We ran r2SCAN meta-GGA on monoclinic strontium iron tungstate and found that its highest magnetic moment on any atom is 3.65 Bohr magnetons and its saturation magnetisation μ_0M_s is 0.38 T. In the lab, it shows an ordered moment of 3.86 μB (for Fe, 10 K, neutron powder diffraction).

When MnPd2 [No. 62] is calculated with r2SCAN meta-GGA, the highest magnetic moment on any atom is 4.16 Bohr magnetons, the saturation magnetisation μ_0M_s is 0.00 T, the magnitude of the spin polarization at the Fermi level is 0.00 % and the energy advantage of parallel spin alignment over the best alternative arrangement is -88 meV per magnetic atom. Measurements on MnPd2 (Pnma) find an ordered moment of 4 μB (orthorhombic, powder, for Mn, sample with 32 at% Mn, neutron diffraction).

When Sr2CuFeO3S [No. 129] is calculated with r2SCAN meta-GGA, the highest magnetic moment on any atom is 3.61 Bohr magnetons, the saturation magnetisation μ_0M_s is 0.00 T and the energy advantage of parallel spin alignment over the best alternative arrangement is -260 meV per magnetic atom. In experiments on it, the ordered moment is 3.42 μB (for Fe, 1.5 K, neutron powder diffraction).

When LuMn6Al6 [Imm2] is calculated with r2SCAN meta-GGA, the highest magnetic moment on any atom is 3.08 Bohr magnetons, the saturation magnetisation μ_0M_s is 0.00 T, the magnitude of the spin polarization at the Fermi level is 0.00 % and the energy advantage of parallel spin alignment over the best alternative arrangement is -160 meV per magnetic atom.